DFT results

When Cs$_{2}$RuH$_{6}$Te (P-3m1) is calculated with DFT-r2SCAN, the calculated lowest direct bandgap is 0.91 eV. When rubidium hydroxide (Amm2) is calculated with r2SCAN+rVV10, the net magnetization is 0.00 μB/atom. We ran DFT-r2SCAN on cubic antiperovskite Ca$_{3}$PN and found that its net magnetization is 0.00 μB/atom. When K2PdCl6 (I4/mmm) is calculated with DFT-r2SCAN, the net magnetization is 0.00 μB/atom. When K$_{2}$ZnSiTe$_{4}$ (C2) is calculated with DFT-r2SCAN, the ε$_{∞}$ (r2SCAN) is 5.26. When Cs$_{3}$MnFeS$_{4}$ (P1) is calculated with DFT-PBE, the energy advantage of parallel spin alignment over the best alternative arrangement is -557 meV per magnetic atom. We ran r2SCAN+U on NiCrVO$_{5}$ (C2/c) and found that its calculated electronic band gap is 1.68 eV. When olivine-type lithium manganese arsenate is calculated with r2SCAN+U, the E$_{f}$ is -1.95 eV/atom. We ran PBE0 on TlNiCl$_{3}$ (Pm-3m) and found that its E$_{f}$ is -1.15 eV/atom. When MnAl$_{2}$Te$_{4}$ (I-42m) is calculated with r2SCAN+rVV10, the E$_{f}$ is -0.54 eV/atom. We ran DFT-r2SCAN on KMnBr$_{4}$ (I4$_{1}$/a) and found that its cell volume per atom is 34.5 Å^3/atom. When Ba$_{2}$NiMnO$_{6}$ (Fm-3m) is calculated with r2SCAN+U, the maximum local magnetic moment is 2.86 μ_B and the magnetisation μ$_{0M}$ is 0.28 T. We ran DFT-r2SCAN on ReCoOsIr$_{5}$ (P4/nmm) and found that its E$_{f}$ is -0.03 eV/atom. When ZrN (P63/mmc) (no spin) is calculated with DFT-r2SCAN, the cell volume per atom is 12.2 Å^3/atom. In experiments on ZrN (Fm-3m), the volume is 11.99 Å³/atom (diffraction). When cesium hexachlorobismuthate(III) (R-3c) is calculated with r2SCAN+rVV10, the cell volume per atom is 38.9 Å^3/atom. As measured, Cs3BiCl6 (C2/c) has a volume of 36.04 Å³/atom (diffraction). We ran HSEsol on tetragonal platinous sulfide and found that its calculated lowest direct bandgap is 1.86 eV, its calculated fundamental gap including spin–orbit effects is 1.47 eV, its mass density is 10.37 g/cm^3 and its energy relative to competing phases is -171 meV/atom. Experiment gives it a band gap of 0.64 eV (tetragonal, B17, polycrystal, thermal gap, p-type), an optical gap of 0.8 eV (tetragonal, B17, polycrystal) and a density of 10.254 g/cm³ (cooperite, X-ray). When HoNbBS (P6$_{3}$mc) is calculated with DFT-PBE, the cell volume per atom is 16.7 Å^3/atom. When La2TiS5 (Pba2) is calculated with DFT-r2SCAN, the ε$_{∞}$ (r2SCAN) is 8.99. We ran DFT-r2SCAN on Cs$_{2}$NaTmO$_{3}$ (C2/m) and found that its mass density is 5.45 g/cm^3 and its energy relative to competing phases is 115 meV/atom. We ran DFT-r2SCAN on K$_{3}$Pd$_{2}$F$_{12}$ (P-4m2) and found that its E$_{f}$ is -2.05 eV/atom. We ran DFT-r2SCAN on SrTi$_{2}$Sb$_{2}$O (P4/mmm) and found that its net magnetization is 0.00 μB/atom. When Rb2Pb(OH)6 (R-3) is calculated with r2SCAN+rVV10, the cell volume per atom is 11.4 Å^3/atom. When Tl$_{2}$Mn$_{3}$Se$_{6}$ (C2/m) is calculated with DFT-r2SCAN, the maximum local magnetic moment is 3.82 μ_B, the magnetisation μ$_{0M}$ is 0.47 T, the unsigned degree of spin polarisation at E$_{F}$ is 92 % and the energy advantage of parallel spin alignment over the best alternative arrangement is 71 meV per magnetic atom. We ran r2SCAN+D4 on P$_{4}$O$_{6}$S$_{4}$ (I-4c2) and found that its cell volume per atom is 19.2 Å^3/atom. Experimentally, it has a volume of 20.20 Å³/atom (diffraction). We ran DFT-r2SCAN on ScMn$_{6}$Ga$_{2}$Ge$_{4}$ (P6/mmm) (remark: the magnetic order is undecided) and found that its maximum local magnetic moment is 2.57 μ_B, its magnetisation μ$_{0M}$ is 0.86 T, its unsigned degree of spin polarisation at E$_{F}$ is 37 % and its energy advantage of parallel spin alignment over the best alternative arrangement is 1 meV per magnetic atom. We ran DFT-r2SCAN on Cs$_{2}$Rh$_{3}$Hg$_{3}$Pb$_{4}$ (P6/mmm) and found that its mass density is 8.84 g/cm^3, its energy relative to competing phases is 33 meV/atom, its E$_{coh}$ per atom is 2.72 eV/atom and its DOS at E$_{F}$ is 0.66 per eV per atom. We ran DFT-r2SCAN on Ni$_{3}$Fe$_{2}$Te$_{2}$O$_{12}$ (R3) and found that its energy relative to competing phases is 43 meV/atom. When CsLi$_{2}$Br$_{3}$ (Immm) is calculated with DD-r2SCANH with spin-orbit coupling, the excess of the smallest direct bandgap over the fundamental bandgap at the DD-r2SCANH level is 0.00 eV. We ran DD-r2SCANH on Ca$_{2}$Cl$_{3}$F (P4$_{2}$/mcm) and found that its calculated electronic band gap is 7.20 eV. When Cu$_{2}$CoF$_{9}$ (P-3m1) is calculated with r2SCAN+U, the current spin polarization P (maximized over direction) is 0.0 %, the maximum altermagnetic spin splitting is 0.00 eV and the mean altermagnetic band splitting is 0.000 eV. When La$_{2}$O$_{2}$F (P4/nmm) is calculated with r2SCAN+rVV10, the net magnetization is 0.00 μB/atom. When CuGaSi$_{2}$As$_{4}$ (I-42m) is calculated with DFT-r2SCAN, the E$_{f}$ is -0.18 eV/atom.